Simulation summary

[DFT (r2SCAN)] Pb2Bi2Te5 (Cm): calculated widest band gap in the vicinity of the Fermi level = 0.315 eV, calculated HOMO-LUMO energy gap ΔEHL = 0.315 eV
[WC] HfSnSe4 (#164), Cl_Se defect (next to 3 Hf), 1 of 16 replaced: calculated widest band gap in the vicinity of the Fermi level = 0.477 eV, calculated HOMO-LUMO energy gap ΔEHL = 0.000 eV
[PBE+D3(BJ)] MgZn2O3 (Cm): calculated widest band gap in the vicinity of the Fermi level = 1.522 eV, calculated HOMO-LUMO energy gap ΔEHL = 1.522 eV [experiment: MgZn2O3 (alloy, P63mc): band gap 3.99 eV (film, optical transmission)]
[DFT (r2SCAN)] SiGe (#8), V_Ge⁰ defect (next to 1 Ge and 3 Si), 36 atoms per supercell: calculated widest band gap in the vicinity of the Fermi level = 0.249 eV, calculated HOMO-LUMO energy gap ΔEHL = 0.000 eV [experiment: Si0.5Ge0.5 (alloy, amorphous): optical gap 1.45 eV (film, hydrogenated a-Si,Ge:H, about 50 at.% Ge, glow discharge, Tauc plot)]
[PBEsol+D3(BJ)] InGa2AlO6 (#146), Pb_Al defect, 1 of 4 replaced: calculated widest band gap in the vicinity of the Fermi level = 1.406 eV, calculated HOMO-LUMO energy gap ΔEHL = 0.000 eV
[revPBE] W2S3Se, Se_S⁰ defect (site 3 of 3) in a sheet, 36 atoms per supercell: calculated widest band gap in the vicinity of the Fermi level = 1.882 eV, calculated HOMO-LUMO energy gap ΔEHL = 1.882 eV
[r2SCAN0] potassium lutetium sulfide (KLuS2) (#12), P_S defect, -1.5% biaxial strain in the (10-10) plane, 1/18 doping (remark: doubtful): calculated widest band gap in the vicinity of the Fermi level = 1.740 eV [experiment: KLuS2 (R-3m): optical gap 4.03 eV (at room temperature, by photoluminescence excitation, on Eu-doped single-crystalline platelets)]
[LAK] Na3WN3 (#9), Cd_Na defect (site 4 of 6), 1 of 12 replaced: calculated widest band gap in the vicinity of the Fermi level = 1.839 eV, calculated HOMO-LUMO energy gap ΔEHL = 0.000 eV
[r2SCAN+rVV10] chromic bromide (CrBr3) (#148), V_Cr⁰ defect, 32 atoms per supercell: calculated widest band gap in the vicinity of the Fermi level = 1.556 eV, calculated HOMO-LUMO energy gap ΔEHL = 0.018 eV [experiment: undoped CrBr3 (R-3): optical gap 1.48 eV (1.6 K, photoluminescence)]
[B3LYP] RbKBrI (#123), Ba_Rb defect, 12.5% Ba substitution: calculated widest band gap in the vicinity of the Fermi level = 4.525 eV, calculated HOMO-LUMO energy gap ΔEHL = 0.000 eV, total magnetization of the cell = 0.977 μB, max. atomic spin moment ms = 0.005 μB
[B3LYP] BaSrZrTiO6 (P42/m), Hf substituting for Zr, 1 in 4: calculated widest band gap in the vicinity of the Fermi level = 4.369 eV, calculated HOMO-LUMO energy gap ΔEHL = 4.369 eV
[DFT (PBE)] Ga2AlN3 (P63mc), Pb substituting for Ga (site 1 of 2), 1 in 12: calculated widest band gap in the vicinity of the Fermi level = 1.115 eV, calculated HOMO-LUMO energy gap ΔEHL = 0.000 eV [experiment: Ga2AlN3 (alloy, P63mc): band gap 4.09 eV (film, photoluminescence peak)]
[DFT (PBE)] BeZn3S4 (#160): calculated widest band gap in the vicinity of the Fermi level = 2.598 eV, calculated HOMO-LUMO energy gap ΔEHL = 2.598 eV
[HSE06@PBE] fluorite-type strontium difluoride, Ba_Sr defect, 1 of 8 replaced: calculated widest band gap in the vicinity of the Fermi level = 8.981 eV, calculated HOMO-LUMO energy gap ΔEHL = 8.981 eV
[hybrid DFT (HSE06)] KMo3Te3 (#176), W_Mo defect, 8.33% W substitution: calculated widest band gap in the vicinity of the Fermi level = 0.344 eV, calculated HOMO-LUMO energy gap ΔEHL = 0.344 eV
[HSE06@PBE] Cd2HgTe3 (#119), V_Te⁰ defect (next to 2 Cd and 2 Hg), 30 atoms per supercell: calculated widest band gap in the vicinity of the Fermi level = 1.261 eV, calculated HOMO-LUMO energy gap ΔEHL = 1.261 eV
[r2SCAN+rVV10] beta-anhydrous magnesium chloride, Li_i⁰ defect, 27 atoms per supercell: calculated widest band gap in the vicinity of the Fermi level = 6.173 eV, calculated HOMO-LUMO energy gap ΔEHL = 0.000 eV [experiment: undoped MgCl2 (R-3m): band gap 9.2 eV]
[r2SCAN+rVV10] Al2PAs (#160), V_P⁰ defect, biaxially strained by +1.2% in the (0001) plane ({111} in cubic notation), cell of 28 atoms: calculated widest band gap in the vicinity of the Fermi level = 1.077 eV, calculated HOMO-LUMO energy gap ΔEHL = 0.000 eV
[DFT (PBEsol)] MgZnSe2 (#166): calculated widest band gap in the vicinity of the Fermi level = 0.265 eV, calculated HOMO-LUMO energy gap ΔEHL = 0.265 eV
[r2SCAN0] hexagonal lanthanum sesquioxide, La_i⁰ defect, 30 atoms per supercell: calculated widest band gap in the vicinity of the Fermi level = 4.497 eV, calculated HOMO-LUMO energy gap ΔEHL = 0.000 eV [experiment: undoped La2O3 (P-3m1): band gap 6.0 eV (approximate)]
[GFN1-xTB (tight binding)] SnSi5C6 (#8): calculated widest band gap in the vicinity of the Fermi level = 1.909 eV, calculated HOMO-LUMO energy gap ΔEHL = 1.909 eV
[r2SCAN+D3(BJ)] ZrTiP2Cl2, 2D sheet: calculated widest band gap in the vicinity of the Fermi level = 1.931 eV, calculated HOMO-LUMO energy gap ΔEHL = 1.931 eV
[r2SCAN0] AlGaN2 (#115): calculated widest band gap in the vicinity of the Fermi level = 5.136 eV, calculated HOMO-LUMO energy gap ΔEHL = 5.136 eV
[HSE06@PBE] WMoSeTe3 (P3m1), neutral Te vacancy (site 2 of 3), 24-atom cell: calculated widest band gap in the vicinity of the Fermi level = 0.657 eV, calculated HOMO-LUMO energy gap ΔEHL = 0.657 eV